First-principles data

formula; space group; case; theory; remark; result; measured
monoclinic AlGa5P4As2; Cm; -; r2SCAN; -; volume 21.1 Å³ per atom; -
trigonal La3Pd6Zn2Al(10-10); P-3m1; 9.8 Å slab; r2SCAN; -; "mean distance to the nearest neighbour 2.649 Å; distance between the film's outermost nuclei 8.315 Å; shortest distance between two atoms 2.491 Å"; -
cubic Li8Te3S; Pm-3m; -; GW (G0W0 from PBE); -; theoretical band gap 3.59 eV; -
ilmenite NiTiO3; R-3; Se substituting for Ti, 1 in 8; HSE06; not the ground state; "theoretical widest gap near the Fermi level 3.469 eV; theoretical gap between filled and empty levels 3.469 eV; net spin moment of the cell 16 μB; largest spin moment on one atom 1.754 μB"; -
orthorhombic V5InBC; Imm2; -; MACE-MPA-0 (machine-learned potential); -; formation energy -0.22 eV per atom; -
Zr3Mo2; I4/mmm; -; PBEsol; doubtful: it relaxed to a cell whose proportions differ from the given one's by over 8%; density of states within about 0.4 eV of the Fermi level 1.424 states/eV per atom; -
orthorhombic TiSn2(010); Fddd; 4.8 Å slab; r2SCAN; -; density of states within about 0.2 eV of the Fermi level 0.567 states/eV per atom; -
tetragonal Ta2VRh; P42/mmc; -; r2SCAN; -; "lattice constant a 5.068 Å; lattice constant c 4.955 Å"; -
rhombohedral Mn3Ga4(10-11); R-3m; 7.1 Å slab; r2SCAN+rVV10; -; work function 4.22 eV; -
Ca2AlF8; C2/m; (100) surface, 13.1 Å film; mBEEF; -; work function 8.05 eV; -
cubic Sc2PdCu; Fm-3m; neutral missing copper atom (v_Cu), 32-atom supercell; r2SCAN; -; density of states within about 0.4 eV of the Fermi level 0.693 states/eV per atom; -
rhombohedral Au2CuSn; R3m; palladium-for-gold substitution (Pd_Au) (10-fold site), 1 in every 16 substituted; SOGGA; -; density of states within about 0.4 eV of the Fermi level 0.352 states/eV per atom; -
monoclinic Sr2In2O5(100); C2/m; 14.4 Å slab; r2SCAN+rVV10; -; ionization potential 4.17 eV; -
orthorhombic calcium titanate; -; -; PBEsol; -; "lattice constant a 5.437 Å; lattice constant b 7.592 Å; lattice constant c 5.336 Å"; a = 5.44, b = 7.639, c = 5.38 Å (diffraction, on the paper's own axes)
LaInO3; P21/m; (010) surface, 4.1 Å film; HSE06; -; theoretical smallest direct gap 4.201 eV; -
hexagonal NaGeSb; P63mc; silicon-for-antimony substitution (Si_Sb), 1 in every 8 substituted; r2SCAN; doubtful; substitution energy 0.82 eV; -
CaLaCuGa; -; thin (110)-oriented layer, about 10 Å thick, with magnesium in place of the outermost calcium; PBEsol; -; density of states within about 0.2 eV of the Fermi level 0.646 states/eV per atom; -
rhombohedral InAlSb2(11-20); R3m; 11.2 Å slab; PBEsol+D3; -; theoretical smallest direct gap 0.752 eV; -
monoclinic Au2CuSn4(110); C2/m; 11.6 Å slab; GAM; -; theoretical band gap 0.00 eV; -
BaCuSe2; -; thin (001)-oriented layer, approximately 9 Å thick, indexed in the unit cell of the ordered structure; rev-vdW-DF2; -; work function 4.99 eV; -
tetragonal NiAl5; I4/mcm; -; HSE06; -; density of states within about 0.4 eV of the Fermi level 0.229 states/eV per atom; -
orthorhombic Sr3SnTe4; Pmm2; -; r2SCAN; -; volume 37.0 Å³ per atom; -
orthorhombic Rh3Co7(110); Amm2; 3.9 Å slab; r2SCAN; -; "density of states within about 0.2 eV of the Fermi level 0.743 states/eV per atom; spin polarisation near the Fermi level -47.33 %; largest spin moment on one atom 2.206 μB"; -
rhombohedral Rb2AuCl; R-3m; sulfur-for-chlorine substitution (S_Cl), 1 in every 7 substituted; PBEsol; -; substitution energy 3.39 eV; -
InGa6P7; P1; Ge substituting for Ga (site 2 of 3), 1 in 12; HSE06; -; "theoretical widest gap near the Fermi level 1.792 eV; theoretical gap between filled and empty levels 0.000 eV"; -
InAlO3; R3c; (11-20) surface, 10.3 Å film; PBEsol; -; surface energy 1.41 J/m²; -
rhombohedral PdAu2Zn2(0001); R-3m; 9.5 Å slab; r2SCAN+SOC; -; theoretical band gap 0.00 eV; -
orthorhombic HfSe5; Cmcm; -; BEEF-vdW; -; lowest optical phonon at the zone centre (negative if imaginary) 19.86 cm⁻¹; -
tetragonal MnFe7; P4/mmm; titanium-for-manganese substitution (Ti_Mn), 1 in every 4 substituted; r2SCAN; doubtful: the cell isn't fully relaxed; "density of states within about 0.4 eV of the Fermi level 0.819 states/eV per atom; spin polarisation near the Fermi level -53.17 %; net spin moment of the cell 80.92 μB; largest spin moment on one atom 3.275 μB"; -
trigonal CrMoCN; P3m1; -; r2SCAN; -; density of states within about 0.2 eV of the Fermi level 0.374 states/eV per atom; -
rhombohedral HfZrGe2; R-3m; neutral missing zirconium atom (v_Zr), 28-atom supercell; HSE06; -; density of states within about 0.4 eV of the Fermi level 0.290 states/eV per atom; -
tetragonal Sc2Cu2In(100); P4/mbm; 3.6 Å slab; PBEsol; -; work function 3.48 eV; -